DFT results

Compound; Symmetry; System; Theory; Result; expt.
Zr-Pd-Li-Ag compound Zr4Pd4Li3Ag; Imm2, no. 44; -; r2SCAN; volume 17.4 Å³/atom; -
tantalum iridium silicide (TaIrSi); F-43m, no. 216; -4.5% uniaxial strain along [111], other dimensions held; PBEsol; lowest optical phonon at the zone centre (negative if imaginary) 214.9 cm⁻¹; -
silver indium telluride (AgIn5Te8); P-42m, no. 111; -; PET-MAD-S 1.6 (machine-learned potential); formation energy -0.45 eV/atom; formation enthalpy = -507.1 kJ/mol, or -0.3754 eV/atom (powder, 298 K, solid-state EMF at 420-489 K)
strontium hafnium oxide (SrHfO3); Cmcm, no. 63; -1.5% biaxial strain in the (010) plane; r²SCAN+D3(BJ); "mean electronic relative permittivity 4.096; long-wavelength refractive index (mean over directions) 2.024"; -
LaYLuF3Br6; Cm, no. 8; -; rVV10; bulk modulus 25 GPa; -
LaNbO4; I41/a; -0.8% biaxial strain in the (001) plane; HSE06; volume 14.0 Å³/atom; unstrained LaNbO4 (C2/c): volume = 13.85 Å³/atom (diffraction)
Pt-Ni compound Pt7Ni2; P-31m, no. 162; +2.4% biaxial strain in the (11-20) plane; MEAM (force field); volume 14.5 Å³/atom; -
Cs2Rb2BeAsP; R3m, no. 160; -; DD-r²SCANH; theoretical band gap 2.15 eV; -